| compound | symmetry | system | functional | remark | result | lab value |
|---|---|---|---|---|---|---|
| stannite Cu2ZnGeSe4 | I-42m | +1% uniaxial strain along [110] | PET-OMAD-S (machine-learned potential) | - | volume per atom 21.5 Å³/atom | unstrained Cu2ZnGeSe4 (I-42m): volume 21.73 Å³/atom (diffraction) |
| IrPt2Si4 | C2/m | - | r²SCAN | - | enthalpy of formation -0.57 eV per atom | - |
| C2H6Ca | P21/c | - | r2SCAN+SOC | doubtful: it includes the strain energy of another functional's geometry | enthalpy of formation -0.26 eV per atom | - |
| intermetallic VAgCd2 | P4/mmm | - | r²SCAN | - | enthalpy of formation 0.12 eV per atom | - |
| ZnInGaSe3Te | P1 | -2.4% uniaxial strain along [100] | PET-OMAD-S (machine-learned potential) | - | E(ε) − E(0) 1.583 meV/atom; uniaxial stress σ (positive in tension) -0.764 GPa | - |
| Li2TaNbO6 (lithium tantalum niobium oxide) | Imm2 | - | mBEEF | doubtful: it includes the strain energy of another functional's geometry | enthalpy of formation -2.79 eV per atom | - |
| SiF4 | I-43m | - | vdW-DF3-opt2 | - | GH 4.63 GPa; modulus of elasticity (Hill average) 11.94 GPa; elastic constant C11 11.37 GPa; elastic constant C12 8.57 GPa; elastic constant C44 9.69 GPa | - |
| CuPtF6 (copper platinum fluoride) | P-1 | - | HSE | - | maximum atom-resolved spin moment 0.857 μB | - |
| AsCd6Cs3P5Rb3 | P31m | - | GGA-PBEsol | - | volume per atom 30.8 Å³/atom | - |
| KLaSn2O6 (potassium lanthanum tin oxide) | P4/mmm | - | MACE-MPA-0 (machine-learned potential) | - | enthalpy of formation -2.27 eV per atom | - |
| Br2H6SSe | R3m | - | HSE06+D3 | - | unit cell dimension a 5.550 Å; lattice parameter c 18.53 Å; ρ_calc 2.791 g/cm³; mean NN distance 1.608 Å; shortest center-to-vertex distance in the Br coordination polyhedron 2.226 Å; longest Br–X distance (X = first-shell neighbor) 2.266 Å | - |
| HfSSe | P63mc | uniaxial strain ∥ [1-100]: -0.75% | DD-RSH-CAM | - | computed VBM–CBM gap 1.38 eV | - |